{"compound": "AcF6Sc", "space_group": "R-3m, #166", "system": "at 8 GPa", "method": "r²SCAN", "atomic volume [Å³ per atom]": 12.8}
{"compound": "Br3CdCl3RbSb", "space_group": "P1, #1", "method": "r²SCAN", "frequency of the lowest Γ-point optical mode (negative values denote imaginary frequencies) [cm-1]": 25.26, "average high-frequency dielectric constant": 3.237, "long-wavelength index of refraction (isotropic average)": 1.799}
{"compound": "NaNiO2", "space_group": "P21/c, #14", "system": "+4.5% shear strain between [100] and [010]", "method": "GGA-PBEsol", "electronic DOS in a window of about ±0.2 eV centered on the Fermi energy [states/eV per atom]": 0.200, "spin polarization P close to the Fermi level [%]": 94.74, "maximum spin magnetic moment on a single atom [Bohr magnetons]": 0.723, "strain energy per atom [meV per atom]": 3.390, "shear stress [GPa]": 2.467, "expt.": "unstrained NaNiO2 (monoclinic Jahn-Teller distorted layered structure, C2/m): ordered moment 1 μB (powder, for Ni, neutron diffraction)"}
{"compound": "AlKS3", "space_group": "Cmc21, #36", "system": "on the lattice of KTlS3", "method": "GGA-PBEsol", "remark": "without LO-TO splitting", "highest optical phonon frequency at Γ [cm-1]": 468}
{"compound": "Mo3Nb2Ta", "space_group": "Cmmm, #65", "method": "r²SCAN+D3(BJ)+SOC", "calculated VBM–CBM gap [eV]": 0.00}
{"compound": "Hg4MgSTe4", "space_group": "I-4m2, #119", "system": "+0.75% biaxial strain in the (001) plane", "method": "GGA-PBEsol", "atomic volume [Å³ per atom]": 32.4}
{"compound": "CdMgSeTe2Zn", "space_group": "C2, #5", "method": "GGA-PBEsol", "remark": "doubtful", "average high-frequency dielectric constant": 7.427, "long-wavelength index of refraction (isotropic average)": 2.725}
{"compound": "B4N2PAs", "space_group": "P3m1", "system": "at 3 GPa", "method": "GFN1-xTB (tight binding)", "frequency of the lowest Γ-point optical mode (negative values denote imaginary frequencies) [cm-1]": 128.9}
{"compound": "Ge3Pb6Sn", "space_group": "I-4m2, #119", "method": "HISS", "calculated VBM–CBM gap [eV]": 0.00}
{"compound": "AsCaSY", "space_group": "R3m, #160", "method": "LC-ωPBE", "calculated VBM–CBM gap [eV]": 5.19}
{"compound": "Au2GeHgTe4", "space_group": "I-42m, #121", "system": "on the lattice of Au2HgSiTe4", "method": "PET-MAD-S 1.6 (machine-learned potential)", "remark": "without LO-TO splitting", "highest optical phonon frequency at Γ [cm-1]": 210}
{"compound": "Mn2RuC6As6", "space_group": "P-31m", "method": "N12", "magnetic moment per atom [μ_B/atom]": 0.67}
{"compound": "LaPtSi", "space_group": "I41md, #109", "system": "-1.5% biaxial strain in the (001) plane, other dimensions held", "method": "HSE", "electronic DOS in a window of about ±0.2 eV centered on the Fermi energy [states/eV per atom]": 0.463, "strain energy per atom [meV per atom]": 7.675, "average in-plane stress (tensile positive) [GPa]": -3.877}
{"compound": "NiSi", "space_group": "P4/nmm", "method": "r²SCAN", "atomic volume [Å³ per atom]": 11.4, "expt.": "NiSi (Pnma): volume 12.09 Å³/atom (diffraction)"}
{"compound": "SZr2", "space_group": "P63/mmc, #194", "method": "r²SCAN", "frequency of the lowest Γ-point optical mode (negative values denote imaginary frequencies) [cm-1]": 84.33}
{"compound": "Ag2BaSi2", "space_group": "I4/mmm, #139", "system": "on the lattice of BaAg2Ge2", "method": "HSE", "electronic DOS in a window of about ±0.2 eV centered on the Fermi energy [states/eV per atom]": 0.320}
{"compound": "SrMg2As2", "space_group": "P-3m1", "method": "r²SCAN", "lattice parameter a [angstrom]": 4.411, "c-axis length [angstrom]": 7.419, "crystallographic density D_x [g/cm3]": 3.800, "average nearest-neighbor distance [angstrom]": 2.779, "mean separation ⟨d⟩ between arsenic and its 4 closest neighbors [angstrom]": 2.680}
{"compound": "AlBLi2Se4", "space_group": "I-4, #82", "method": "r²SCAN", "formation energy from the elements [eV atom⁻¹]": -0.94}
{"compound": "AuCo2Fe2Ti", "space_group": "Imm2, #44", "method": "r²SCAN", "remark": "doubtful", "magnetic moment per atom [μ_B/atom]": 1.21}
{"compound": "Cd2PbSe4Zn", "space_group": "Pm, #6", "system": "-1.2% biaxial strain in the (001) plane", "method": "r²SCAN", "frequency of the lowest Γ-point optical mode (negative values denote imaginary frequencies) [cm-1]": 21.20}
{"compound": "PdPt2Al3", "space_group": "P4/mmm", "system": "on the lattice of PdNi2Al3", "method": "OFR2", "calculated VBM–CBM gap [eV]": 0.00}
{"compound": "Cd2SeTe", "space_group": "P-4m2", "system": "-2.25% uniaxial strain along [001], other dimensions held", "method": "r²SCAN", "strain energy per atom [meV per atom]": 3.337, "axial stress under uniaxial loading (tensile positive) [GPa]": -1.292}
{"compound": "Al2AsInP2", "space_group": "P3m1, #156", "system": "+3% biaxial strain in the (10-10) plane", "method": "PET-MAD-S 1.6 (machine-learned potential)", "lattice thermal conductivity at 300 K, averaged over x, y and z [W m⁻¹ K⁻¹]": 22.51, "lattice thermal conductivity perpendicular to the c axis at 300 K [W m⁻¹ K⁻¹]": 28.01, "c-axis phonon thermal conductivity κ_ph at T = 300 K [W m⁻¹ K⁻¹]": 11.51, "orientation-averaged phonon thermal conductivity at 300 K for isotopically pure material [W m⁻¹ K⁻¹]": 22.53}
{"compound": "AlAsGaSb", "space_group": "Pmm2, #25", "system": "at 1.5 GPa", "method": "GAM", "atomic volume [Å³ per atom]": 26.9}